How well do first-principles methods describe SmCuW2O8 (P-1)?

Volume
- calculated, r²SCAN: 12.96 Å³/atom
- experiment: 12.82 Å³/atom (diffraction)